Simulation summary

| compound | space group | case | theory | mean atomic volume [Å³ per atom] | measured |
|---|---|---|---|---|---|
| ZnCuMg | No. 74 | -1.6% biaxial strain in the (001) plane | PET-MAD-S 1.6 (machine-learned potential) | 14.5 | - |
| Na2IBr | No. 123 | - | PET-OMat-S (machine-learned potential) | 31.5 | - |
| MgH4As2O8 | No. 2 | - | SevenNet-0 (machine-learned potential) | 12.6 | - |
| AlScO3 | No. 155 | +0.5% uniaxial strain along [0001] | PET-OMAD-S (machine-learned potential) | 10.1 | unstrained AlScO3 (Pnma): volume 9.30 Å³/atom (293 K, diffraction) |
| LiTaF3 | P63/mmc | -2.4% uniaxial strain along [1-100] | PBEsol | 17.1 | - |
| Zr5HfN6 | No. 187 | +1% biaxial strain in the (10-10) plane | PET-OMat-S (machine-learned potential) | 12.3 | - |
| Pt | Im-3m | - | AM05 | 15.1 | Pt (Fm-3m): volume 15.08 Å³/atom (diffraction) |
| In4Cl3Br | No. 123 | - | optB88-vdW | 28.4 | - |
| Ni6CoMn | No. 25 | +1.5% uniaxial strain along [001] | MEAM (force field) | 11.2 | - |
| MgKCsS2 | No. 115 | - | PET-OMAD-S (machine-learned potential) | 29.6 | - |
| Sc3AlN4 | P21/m | - | PBEsol | 10.5 | - |
| MoGeSi | No. 63 | -2% biaxial strain in the (010) plane | PET-MAD-S 1.6 (machine-learned potential) | 13.7 | - |
| GeSi5C5Sn | R3 | -1% biaxial strain in the (0001) plane | MS2 | 12.3 | - |
| GeSiO4 | Cmmm | +0.75% biaxial strain in the (001) plane | PET-OMat-S (machine-learned potential) | 9.0 | - |
| fluorite-type CoSi2 | Fm-3m | - | PET-MAD-S 1.6 (machine-learned potential) | 12.5 | volume 12.87 Å³/atom (diffraction) |
| Ga4SeS3 | No. 156 | +2.4% uniaxial strain along [1-100] | PBE+D3(BJ) | 22.8 | - |
| diamond (C) | - | - | r²SCAN+rVV10 | 5.6 | volume 5.67 Å³/atom (293 K, diffraction) |
| Zn3CaO4 | No. 156 | - | PBE | 13.5 | - |
| BaLaFe2O6 | Fm-3m | -2% uniaxial strain along [111] | SevenNet-l3i5 (machine-learned potential) | 12.4 | - |
| Ga4P3As | No. 38 | - | PBE | 21.5 | - |
| Co3Ir | No. 187 | -1% biaxial strain in the (0001) plane | PET-OMat-S (machine-learned potential) | 11.9 | - |
| Al3Ir | No. 166 | -1.6% uniaxial strain along [1-100] | vdW-DF-cx | 15.2 | - |
| RbCl | No. 221 | -2.4% biaxial strain in the (110) plane | RPBE | 35.3 | unstrained RbCl (Fm-3m): volume 35.63 Å³/atom (diffraction) |
| Li8GeO6 | P63cm | - | LDA | 8.8 | volume 9.37 Å³/atom (diffraction) |